LDA predicts that C18H24N2O4 in P-1 (at 2 GPa) has a calculated band gap of 0.99 eV.
rev-vdW-DF2 predicts that Nb2O5 in P-1 has a mean electron mass of 1.42 electron masses. When Nb2O5 (phase not stated) is measured, the electron mass is 3 m_e (density-of-states).
r2SCAN gives InGaP2 in R3m (R3m order with 38% unlike pairs) a volume of 23.0 Å³ per atom.
HSE06 gives Ca2 Hg1 Pt2 in #71 a calculated band gap of 0.00 eV.
PET-OMAD-S (machine-learned potential) predicts that Al2 Ga3 N6 Y1 in #21 has an energy of formation of -0.97 eV per atom.
HSE06 predicts that Cu2ZnSnSe4 in I-42m (+4.5% shear strain between [110] and [001]) has a calculated band gap of 0.56 eV. Experiment gives unstrained Cu2ZnSnSe4 (kesterite, I-4) a band gap of 1.0 eV (approximate value).
RPA@r2SCAN predicts that HfTiFe3P2 in R3m has an energy of formation of -0.57 eV per atom.
HSE06 predicts that Cl6 Mg2 Pb1 in #162 (+3% biaxial strain in the (0001) plane) (remark: doubtful) has a hole mass (harmonic mean over directions) of 0.934 m_e.
r2SCAN predicts that Co3 Ru2 Si10 in #166 (at 2.5 GPa) has a lattice constant a of 3.735 Å, a lattice constant c of 49.34 Å, a density of 5.513 g/cm³, a mean distance to the nearest neighbour of 2.282 Å, a shortest distance from Co to its first shell of neighbours of 2.229 Å and a longest distance from Co to its first shell of neighbours of 2.316 Å.
GW (G₀W₀@r2SCAN) predicts that Ag2 Al2 S5 Zn1 in #8 has a calculated smallest direct gap of 2.510 eV.
B3PW91 gives Ge1 O2 Sr2 Te2 in #12 (at 3 GPa) a calculated band gap of 1.80 eV.
MS2 gives trigonal Se in #152 (+4.5% uniaxial strain along [11-20]) a hole mass (harmonic mean over directions) of 0.448 m_e. Experiment gives unstrained Se (trigonal, P3121) a hole mass of 1.4 m_e (density-of-states).
PBEsol gives Au1 W3 in #223 (-1.6% uniaxial strain along [111]) (remark: doubtful) a density of states within about 0.2 eV of the Fermi level of 0.606 states/eV per atom and an energy relative to the unstrained cell of 1.334 meV/atom.
HSE06 predicts that AlB2-type TiB$_{2}$ in #191 (+3.6% uniaxial strain along [11-20], other dimensions held) has a density of states within about 0.2 eV of the Fermi level of 0.099 states/eV per atom, an energy relative to the unstrained cell of 22.65 meV/atom and a uniaxial stress, positive in tension of 23.21 GPa.
HSE06 gives Cs2 Ge1 Mg1 in #63 a calculated smallest direct gap of 0.474 eV.
OFR2 predicts that Al4 N2 P1 Sb1 in #160 has a density of states within about 0.2 eV of the Fermi level of 0.185 states/eV per atom.
DD-r2SCANH gives Hf1 O1 Se1 in #129 a calculated smallest direct gap of 1.747 eV.
rVV10 gives C$_{3}$HClS$_{3}$ in #14 a volume of 17.6 Å³ per atom. In the lab, it shows a volume of 18.71 Å³/atom (295 K, diffraction).
HSE06 predicts that BeCuGaSe3 in Cm (Cm order with 57% unlike pairs) has an energy of formation of -0.68 eV per atom.
rSCAN gives Si2 V1 in #225 a calculated band gap of 0.00 eV. As measured, Si2 V1 (P6222) has a band gap of 0 eV (a metal, no gap).
PBEsol+U+D3 predicts that Bi1 Li1 O2 in #11 has a hole mass (harmonic mean over directions) of 2.376 m_e.
r2SCAN gives Au5 Li1 in #189 a volume of 17.2 Å³ per atom.
r2SCAN gives Al3 Cr1 in #139 a bulk modulus of 101 GPa.
PBEsol predicts that Gd3 Hf1 O1 in #115 has a density of 10.11 g/cm³, a mean distance to the nearest neighbour of 2.588 Å, a lattice constant a of 4.782 Å, a lattice constant c of 4.784 Å and a mean distance from the Hf site to its 12 nearest neighbours of 3.382 Å.